Calculated properties

platinum nickel silicide (Pt3Ni5Si4) (No. 156)
functional: rSCAN
density of states within about 0.4 eV of the Fermi level: 0.391 states/eV per atom

Cd6S5Se (No. 12), keeping the Sn6S5Se lattice
functional: GGA-PBE
mean distance to the nearest neighbour: 2.664 Å
mean distance from the Cd site to its 6 nearest neighbours: 2.950 Å

ordered ZnSe0.5Te0.5 (No. 1)
functional: GGA-PBEsol
volume: 25.1 Å³/atom

Cu2FeSnS4 (copper iron tin sulfide) (No. 42)
functional: DFT-LDA
net moment: 0.00 μB/atom

In4Ga4P5As3 (P1)
functional: DFT-LDA
volume: 23.4 Å³/atom

Na2TaNbO6 (P4/m)
functional: r²SCAN
mean electron mass: 0.45 m_e

lead aluminum hafnium oxide (PbAl2HfO6) (No. 123)
functional: HSE06@PBE
computed smallest direct gap: 4.109 eV

spinel CdCr2S4 (Fd-3m), +0.75% biaxial strain in the (001) plane
functional: GGA-PBE
largest spin moment on one atom: 2.724 μB
energy relative to the unstrained cell: 0.660 meV/atom
mean in-plane stress, positive in tension: 0.718 GPa
expt.: unstrained CdCr2S4 (normal cubic spinel, Fd-3m): ordered moment 3 μB (single crystal, for Cr, 2 K, SQUID magnetometry)

lead mercury selenide (Pb3HgSe4) (No. 166)
functional: r²SCAN0
computed band gap: 1.55 eV

intermetallic Pt3Zn3Sn2 (No. 160)
functional: PET-OMAD-S (machine-learned potential)
volume: 18.7 Å³/atom

potassium manganese arsenide (KMnAs) (No. 129), keeping the KMnSb lattice
functional: GGA-PBEsol
largest spin moment on one atom: 3.772 μB
expt.: unstrained KMnAs (P4/nmm): ordered moment 4.03 μB (powder, for Mn, 14 K, neutron diffraction)

SnWS2Se2 (No. 10), pressure: 2 GPa
functional: rev-vdW-DF2
longest distance from S to its first shell of neighbours: 2.675 Å
change in volume: -4.903 %